| Crystal | Space group | Case | measured | Theory | Cell volume per atom [Å^3/atom] |
|---|---|---|---|---|---|
| Mg2PbGePAs3 | P1 | - | - | HSE06 hybrid DFT | 26.1 |
| CdTi₂C | R3m | - | - | r2SCAN+SOC | 14.9 |
| Sc₂Ga₂AlAs₅ | I4̄m2 | - | - | r2SCAN meta-GGA | 25.0 |
| rhombohedral perovskite KNbO₃ | - | (112̄0) plane strained biaxially by -2% | unstrained KNbO3 (P4mm): volume = 12.98 Å³/atom (diffraction) | AM05 | 12.9 |
| ZnInF₅ | C2/c | - | - | GGA-PBEsol | 13.6 |
| CaPtGa₂Sn | Fmm2 | - | - | GGA-PBEsol | 20.9 |
| SrYAuSe₃ | Cmcm | - | - | HSE06 hybrid DFT | 25.5 |
| BaRhO₆I | P312 | - | - | r2SCAN+D3(BJ)-ATM | 15.2 |
| LaV₂Si₂C | P4/mmm | - | - | BEEF-vdW | 15.5 |
| TaPtAl | F4̄3m | [110] axis strained uniaxially by -1.2% | - | GGA-PBEsol | 18.0 |
| LaPtSi | I41md | - | - | r2SCAN meta-GGA | 22.2 |
| ordered Mg₀.₅Cd₀.₅S | P4̄m2 | (001) plane strained biaxially by -3.6% | - | mBEEF | 23.5 |